| crystal | space group | theory | theoretical smallest valence-to-conduction band gap at the same k-point [eV] | lab value |
|---|---|---|---|---|
| AgGaS2 | P-4m2 | hybrid DFT (HSE06) | 1.841 | AgGaS2 (I-42d): band gap = 2.7 eV (77 K, photoluminescence excitation) |